compound & symmetry & case & method & remark & result & measured \\
\hline
GaN & Fmm2 & at 1.5 GPa & GGA-PBE & doubtful: it includes the strain energy of another functional's geometry & H − H(P63/mmc) -37.00 meV atom⁻¹ & - \\
cubic K$_2$SiF$_6$ & - & +0.8% uniaxial strain along [001] & PBE+D3 & - & average volume per atom 15.0 Å3/atom & unstrained K2SiF6 (Fm-3m): volume 14.99 Å³/atom (diffraction) \\
hexagonal TiCrCo$_2$B$_2$ & P-62m & - & GGA-PBE & - & largest atomic spin magnetic moment 0.610 μ_B & - \\
hexagonal ZrCo$_6$Ge$_3$Si$_3$ & P-6m2 & - & r²SCAN & - & ΔH$_f$ -0.37 eV per atom & - \\
Ba2Bi & I4/mmm & - & GGA-PBE & - & average volume per atom 46.2 Å3/atom & - \\
trigonal Sn$_2$CSi & P3m1 & - & PET-OMAD-S (machine-learned potential) & - & ΔH$_f$ 0.52 eV per atom & - \\
monoclinic ordered VSe$_{0.5}$S$_{0.5}$ & C2/m & - & LDA & - & average volume per atom 13.7 Å3/atom & - \\
tetragonal Y$_6$InAlN$_8$ & P-42m & - & PET-OMAD-S (machine-learned potential) & - & lowest optical-branch frequency at the BZ center (negative for an imaginary mode) 90.91 cm⁻¹ & - \\